- Sb2SeTe2, sheet, +1% biaxial strain in its plane: DFT (PBEsol) electron affinity 4.51 eV
- TaRu2Ag [Fm-3m], at 15 GPa: LDA+SOC electronic DOS in a window of about ±0.2 eV centered on the Fermi energy 1.191 states/eV per atom, Fermi velocity averaged over the Fermi surface 3.300 10⁵ m/s
- Sc2InN3 [#139], under uniaxial strain of +0.75% in the [110] direction: DFT (r2SCAN) calculated direct band gap 0.962 eV
- Al5P4As [#82], under uniaxial strain of +2.4% in the [001] direction: GFN1-xTB (tight binding) ΔE vs. the undeformed cell 2.563 meV/atom, σ_uniaxial (tensile > 0) 1.639 GPa
- cubic BaSnO3, +2.4% biaxial (110) strain at constant perpendicular cell length: DFT (PBE) nearest-neighbor distance averaged over all atoms 2.285 Å, shortest bond length from Sn to its first coordination sphere 2.112 Å, maximum first-shell bond length around tin 2.137 Å
- CoNiSi4 [#12], (001) plane strained biaxially by -0.8%: DFT (r2SCAN) electronic DOS in a window of about ±0.4 eV centered on the Fermi energy 0.164 states/eV per atom
- GeSiC2 [#156], (0001) plane strained biaxially by -1%: DFT-LDA average volume per atom 10.8 Å³/atom
- rutile HfO2, under uniaxial strain of -3% in the [100] direction: hybrid DFT (HSE06) calculated direct band gap 5.730 eV [measured: unstrained HfO2 (phase not stated): smallest direct gap = 5.9 eV]
- Fe2CuPt3Ni2 [Pmmm]: DFT (PBEsol) (remark: not the ground state) magnetic moment per atom 1.06 μB per atom
- In2GaAlN4 [#6]: TPSS electron band mass 0.08 mₑ
- Ba3Ga3Si2VO14 [#150]: DFT (PBEsol) (remark: doubtful) harmonic mean of the directional hole effective masses 2.831 mₑ
- Hf4W2SiGeO16 [P-4m2]: PET-OMat-S (machine-learned potential) minimum optical phonon frequency ω_min at the Γ point (imaginary modes negative) -89.76 cm⁻¹
- KSnF3 [#221]: DFT (r2SCAN) average volume per atom 20.2 Å³/atom [measured: KSnF3 (P-1): volume = 19.00 Å³/atom (293 K, diffraction)]
- RbAu4Cd6 [P-6m2]: DFT (PBEsol) E_f -0.17 eV/atom
- Nb7MoN8 [#25], (010) plane strained biaxially by +0.8%: DFT (PBE) unit cell dimension a 2.995 Å, lattice parameter b 11.08 Å, length of lattice vector c 5.186 Å, calculated density 8.280 g/cm³, nearest-neighbor distance averaged over all atoms 2.207 Å, shortest bond length from N to its first coordination sphere 2.190 Å
- FeCoNi [#156], under uniaxial strain of -2% in the [0001] direction: DFT (PBEsol) electronic DOS in a window of about ±0.2 eV centered on the Fermi energy 1.301 states/eV per atom, Fermi velocity averaged over the Fermi surface 2.331 10⁵ m/s, spin polarization near the Fermi level -60.05 %, maximum atom-resolved spin moment 2.331 μB, ΔE vs. the undeformed cell 4.920 meV/atom, σ_uniaxial (tensile > 0) -6.713 GPa
- Co3Pd [#187]: DFT (PBEsol) magnetic moment per atom 1.34 μB per atom
- Mo6PbS8 [R-3], -1.5% biaxial strain in the (0001) plane: DFT (PBEsol) (remark: doubtful) electronic DOS in a window of about ±0.4 eV centered on the Fermi energy 0.452 states/eV per atom
- HfTaSi [Amm2], +1.5% uniaxial strain along [010]: DFT (PBE) unit cell dimension a 4.443 Å, lattice parameter b 3.578 Å, length of lattice vector c 13.31 Å, calculated density 12.17 g/cm³, nearest-neighbor distance averaged over all atoms 2.780 Å, shortest bond length from Ta to its first coordination sphere 2.703 Å
- RuAsSb [#31]: DFT (r2SCAN) average volume per atom 19.1 Å³/atom
- SiSn [Fm-3m]: GFN1-xTB (tight binding) total-energy difference E − E_P3m1 -177.3 meV/atom
- PbHgSe2 [P3m1]: rVV10 (remark: doubtful: the gap is so narrow that the bands may be inverted) harmonic mean of the directional hole effective masses 0.525 mₑ
- Na4SSe [P4/mmm], +2% biaxial strain in the (001) plane: AM05 electron band mass 0.26 mₑ
- Sb3As5O12 [#1]: PBE+D3(BJ) unit cell dimension a 4.516 Å, lattice parameter b 5.505 Å, length of lattice vector c 13.20 Å, calculated density 4.733 g/cm³, nearest-neighbor distance averaged over all atoms 1.844 Å